Computed values

## Ge1 O8 Si1 Zr2 (space group I-4m2, no. 119)
r2SCAN results
formation energy: -3.1 eV/atom

## Ag2 Cu1 S4 Sb1 (space group I-4, no. 82), on the lattice of Ag2CuAsS4
HSE12 results
calculated band gap: 1.6 eV

## Cs2 Pd2 Pt1 Se4 (space group Fmmm, no. 69), +1.5% biaxial strain in the (010) plane, other dimensions held
r2SCAN results
calculated smallest direct gap: 1.385 eV

## Ba2 O6 Rh1 Ta1 (space group Fm-3m, no. 225)
AM05 results
volume: 13 Å³/atom

## Ga2 Se2 Te1 (space group C2/m, no. 12)
HSE06 results
calculated band gap: 0.0 eV

## S2 Se4 Sn2 Ti1 (space group P-3m1, no. 164), -1.5% biaxial strain in the (0001) plane
r2SCAN+D3(BJ) results
strain normal to the (0001) plane: 0.955 %

## Bi1 Sb1 Se2 Te1 (space group Cm, no. 8)
r2SCAN+D3(BJ) results
mean electron effective mass: 0.16 m_e

## Ca1 Fe1 O1 S1 (space group P21, no. 4), -2.4% biaxial strain in the (100) plane
r2SCAN results
volume: 17 Å³/atom
experiment: unstrained Ca1 Fe1 O1 S1 (P63mc): volume = 17.29 Å³/atom (293 K, diffraction)

## Ba1 Li4 Sb2 (space group R-3m, no. 166)
PBEsol results
remark: doubtful
static dielectric constant: 19

## Mg1 Sc2 Ti1 (space group Cmmm, no. 65)
r2SCAN results
volume: 22 Å³/atom

## H2 Hf1 Se1 (space group R3m, no. 160)
PET-OMAD-S (machine-learned potential) results
formation energy: -0.8 eV/atom

## Ge4 Ir1 Pt1 (space group P4/mmm, no. 123)
HSE06 results
density of states within about 0.2 eV of the Fermi level: 0.165 states/eV per atom

## LaNb2Al4 (space group I4/mmm)
MACE-MPA-0 (machine-learned potential) results
remark: without LO-TO splitting
highest zone-center phonon frequency: 263 cm-1

## Al2 La2 Y1 (space group Cmmm, no. 65)
mBEEF results
volume: 31 Å³/atom

## Na2 S4 Si1 Zn1 (space group I-4, no. 82)
PBEsol results
formation energy: -1.0 eV/atom

## CdI2-type tin diselenide
PET-MAD-S 1.6+D3(BJ) (machine-learned potential) results
volume: 26 Å³/atom
experiment: volume = 25.74 Å³/atom (diffraction)